Calculated properties

| Formula | Space group | Case | Functional | Result | expt. |
|---|---|---|---|---|---|
| BaSnP2S6 | Pc | - | r2SCAN+rVV10 | volume 24.7 Å³/atom | - |
| Co2GeO6 | C2/m | - | DFT (r2SCAN) | formation energy -1.30 eV/atom | - |
| NbAl2B6 | P6/mmm | - | DFT (PBEsol) | volume 8.7 Å³/atom | - |
| Li3BiTe3 | R-3 | - | hybrid DFT (HSE06) | calculated least direct gap 2.45 eV | - |
| monoclinic ZnSiO3 pyroxene | - | - | hybrid DFT (HSE06) | calculated band gap 5.59 eV | - |
| Na3TeF | P63/mmc | - | DFT (r2SCAN) | formation energy -1.85 eV/atom | - |
| Li5MgAlSn | R3m | - | DFT (r2SCAN) | formation energy -0.26 eV/atom | - |
| Sr2MgZn3 | P-6m2 | - | r2SCAN, from the optical spectrum | plasma energy of the free electrons 5.30 eV | - |
| ThZn2 | P63/mmc | - | DFT (r2SCAN) | volume 21.5 Å³/atom | ThZn2 (P6/mmm): volume = 21.23 Å³/atom (diffraction) |
| CsBiO2 | C2/c | - | DFT (r2SCAN) | density-of-states mass of the electrons 1.751 mₑ; electron mass in the lightest direction 0.748 mₑ; electron mass in the heaviest direction 1.207 mₑ; electrons' distance to the next band at their edge 0.76 eV; density-of-states mass of the holes 4.503 mₑ; hole mass in the lightest direction 1.331 mₑ | - |
| defect chalcopyrite ZnAl2Te4 | - | carriers: electrons | a calculation of masses (PBEsol's bands fitted to HSE06's, with spin-orbit coupling) | electron mass in HSE06, in the lightest direction 0.29 mₑ; electron mass in HSE06, in the heaviest direction 0.54 mₑ; density-of-states mass of the electrons in HSE06 0.43 mₑ; assured density-of-states mass of the electrons in HSE06 0.42 mₑ; complexity factor of the electrons in HSE06 1.0; assured complexity factor of the electrons in HSE06 1.0 | - |
| CaTiOF4 | Cc | - | at 0 K, r2SCAN | largest clamped Pockels coefficient r 29.58 pm/V; largest clamped n³r 161.3 pm/V; clamped n³r over the permittivity along the field in the best direction 14.82 pm/V | - |
| Mg3Hg | Pm-3m | - | DFT (r2SCAN) | formation energy -0.14 eV/atom | Mg3Hg (phase not stated): formation enthalpy = -84.5 kJ/mol (298 K, Knudsen effusion mass spectrometry) |
| KCuCO3 | P21/m | - | r2SCAN+rVV10 | formation energy -1.49 eV/atom | - |
| zircon-type YVO4 | - | - | DFT (r2SCAN) | share of the lattice thermal conductivity that is tunnelling between modes at 600 K by the Boltzmann equation in r2SCAN 13 %; ratio of the best direction's lattice thermal conductivity to the worst's at 600 K by the Boltzmann equation in r2SCAN 1.42; lattice thermal conductivity in its worst direction at 600 K by the Boltzmann equation in r2SCAN 4.04 W/(m K); mean width of the phonons, as a share of their frequency, at 600 K by the Boltzmann equation in r2SCAN 4.1 %; lattice thermal conductivity in its best direction at 600 K by the Boltzmann equation in r2SCAN 5.73 W/(m K); free path beyond which half of the heat is carried at 600 K by the Boltzmann equation in r2SCAN 10.1 nm | - |
| BaCuO3 | Pm-3m | - | r2SCAN+rVV10 | volume 12.2 Å³/atom | - |